PBE0@PBE gives Ga1 Li1 S2 (Pmn2_1, no. 31) a theoretical bandgap energy of 3.33 eV. In the lab, Ga1 Li1 S2 (Pna21) shows an optical gap of 4.02 eV (at 80 K, from a Tauc plot of absorption, on a single crystal).

PBE+D3(BJ) gives Mg1 O4 Zn3 (Amm2, no. 38) (-2.4% (010) biaxial strain) a CBM effective mass of 0.23 m_e.